Q: What does r²SCAN give for AgHfAsO [P4/nmm]?
A: The heat of formation is -1.5 eV/atom.

Q: What does r²SCAN give for TiHfF₆ [Fm3̄m]?
A: The mean atomic volume is 17 Å³/atom.

Task: estimate the r²SCAN+rVV10 result for Zr5ZnSb2 [C2].
Answer: mean E_vac for a set of vacancies 2.03 eV

Task: estimate the r²SCAN+rVV10 result for HgSr₂O₃ [R3̄m].
Answer: heat of formation -2.3 eV/atom

Q: What does r²SCAN give for Ni₇Yb₃B₂ [P6₃/mmc]?
A: The magnetic moment is 0.0 μB per atom.

Task: estimate the r²SCAN result for Hg₂Ag₂SiSe₃S₂ [P1].
Answer: E_b (hydrogenic donor) 4.4 meV, hydrogenic donor radius 77.8 angstrom and static dielectric constant for point-charge screening 20.9

Q: What does r²SCAN give for Pd₄IrCo₄ [P6₃/mmc]?
A: The mean atomic volume is 13 Å³/atom.

Task: estimate the r²SCAN result for alpha-Al₄SiC₄.
Answer: mean atomic volume 11 Å³/atom
When it is measured, the volume is 11.20 Å³/atom (298 K, diffraction).

Q: What does GGA-PBEsol give for CoFeTaTiAs₂ [Pmn2₁]?
A: The magnetic moment is 0.0 μB per atom.

Q: What does r²SCAN+U give for Mo₂Ba₃O₈ [C2]?
A: The shear modulus is 25 GPa and the elastic modulus (E) is 65 GPa.

Q: What does r²SCAN give for farringtonite Mg3(PO4)2 [P21/c]?
A: The stabilisation energy of the self-trapped hole relative to the delocalised hole is 1.01 eV, the ε_STH − ε_VBM is 2.74 eV and the depth of the small hole polaron state localised on oxygen is 2.74 eV.

Task: estimate the r²SCAN+rVV10 result for RbHf₄B₂BiSe₂ [P6₃/mmc].
Answer: heat of formation -1.0 eV/atom

Q: What does r²SCAN give for the (010) CdMg₈Na₇OF₂₃ surface [Pm]?
A: The surface energy γ is 0.7 J/m2.

Q: What does r²SCAN give for Be2Si2C3 [P42/nmc]?
A: The magnetic moment is 0.0 μB per atom.

Q: What does r²SCAN+rVV10, against HSE06's band edges give for Pb on Bi's site in La3Bi5O8I4Cl4 [P4mm]?
A: The deepest defect energy level (above the VBM or below the CBM, whichever is closer) is 0.03 eV and the acceptor transition level of the dopant relative to the valence-band maximum is 0.03 eV.

Q: What does HSE give for HoNaP₄O₁₂ [P2₁/c] (remark: 4f levels left out)?
A: The computed band-gap energy is 7.7 eV.